Compound, Space group, Case, Functional, Result, expt.
C2SiW, P3m1, -, PBEsol, lattice parameter along the a axis 3.098 angstrom; cell length c 22.03 angstrom; volumetric mass density 8.559 g/cc; mean nearest-neighbor separation 1.940 angstrom; minimum distance from Si to its nearest neighbors 1.888 angstrom; first-shell Si bond distance (max.) 1.911 angstrom, -
Ga2S2Te, I41md, -, PBEsol, lattice parameter along the a axis 7.078 angstrom; cell length c 10.16 angstrom; volumetric mass density 4.323 g/cc; mean nearest-neighbor separation 2.361 angstrom; minimum distance from Ga to its nearest neighbors 2.311 angstrom; first-shell Ga bond distance (max.) 2.562 angstrom, -
ClHf2PSi2, P4mm, -, PBE, lattice parameter along the a axis 3.573 angstrom; cell length c 8.088 angstrom; volumetric mass density 7.712 g/cc; mean nearest-neighbor separation 2.638 angstrom, -
AlMoGeN, P-6m2, at 1.5 GPa, rev-vdW-DF2, lattice parameter along the a axis 2.876 angstrom; cell length c 15.28 angstrom; volumetric mass density 6.359 g/cc; mean nearest-neighbor separation 2.364 angstrom, -
C3Gd2Mo4Si3, Cmcm, -, PBE+U, lattice parameter along the a axis 9.563 angstrom; lattice parameter b 5.449 angstrom; cell length c 13.28 angstrom, -
alpha-CsSO2F, Pnma, -2% biaxial strain in the (001) plane, PBEsol, lattice parameter along the a axis 8.689 angstrom; lattice parameter b 6.192 angstrom; cell length c 7.959 angstrom; volumetric mass density 3.349 g/cc; mean nearest-neighbor separation 1.848 angstrom; minimum distance from F to its nearest neighbors 1.752 angstrom, "CsSO2F (Pnma): a = 7.91, b = 6.661, c = 7.989 Å (powder, on the paper's own axes)"
Al2PSb, R3m, -, PBEsol, lattice parameter along the a axis 4.105 angstrom; cell length c 20.24 angstrom; volumetric mass density 3.485 g/cc; mean nearest-neighbor separation 2.450 angstrom; minimum distance from Al to its nearest neighbors 2.372 angstrom; first-shell Al bond distance (max.) 2.657 angstrom, -
TaW3C2, P63/mmc, -0.75% biaxial strain in the (10-10) plane, PBEsol, lattice parameter along the a axis 3.015 angstrom; cell length c 19.42 angstrom; volumetric mass density 16.55 g/cc; mean nearest-neighbor separation 2.236 angstrom; minimum distance from C to its nearest neighbors 2.086 angstrom; first-shell C bond distance (max.) 2.177 angstrom, -
MoReS3Se, -, "two-dimensional (2D) nanosheet, -0.75% uniaxial strain along the shortest lattice vector", PBEsol, lattice parameter along the a axis 3.086 angstrom; lattice parameter b 5.541 angstrom; mean nearest-neighbor separation 2.398 angstrom; vertical distance between the top and bottom atoms 3.317 angstrom; minimum distance from Se to its nearest neighbors 2.529 angstrom; first-shell Se bond distance (max.) 2.571 angstrom, -
BPS4, I222, biaxially strained by +2.4% in the (001) plane, r2SCAN+D3(BJ), lattice parameter along the a axis 5.358 angstrom; lattice parameter b 5.734 angstrom; cell length c 8.598 angstrom; volumetric mass density 2.138 g/cc; mean nearest-neighbor separation 1.961 angstrom; minimum distance from P to its nearest neighbors 2.051 angstrom, "BPS4 (I222): a = 5.25, b = 5.6, c = 9.04 Å (diffraction, on the paper's own axes); unstrained BPS4 (α, orthorhombic, I222): density 1.98 g/cm³ (experimental, not X-ray)"
CoCuNi2, I-4m2, -, PBEsol, lattice parameter along the a axis 3.463 angstrom; cell length c 7.078 angstrom; volumetric mass density 9.386 g/cc; mean nearest-neighbor separation 2.449 angstrom, -
Ag2S, Cmcm, biaxially strained by -1.6% in the (001) plane, PBEsol, lattice parameter along the a axis 4.578 angstrom; lattice parameter b 6.835 angstrom; cell length c 7.404 angstrom; volumetric mass density 7.106 g/cc; mean nearest-neighbor separation 2.411 angstrom; minimum distance from S to its nearest neighbors 2.399 angstrom, "unstrained Ag2S (acanthite, P21/c): density 7.22 g/cm³"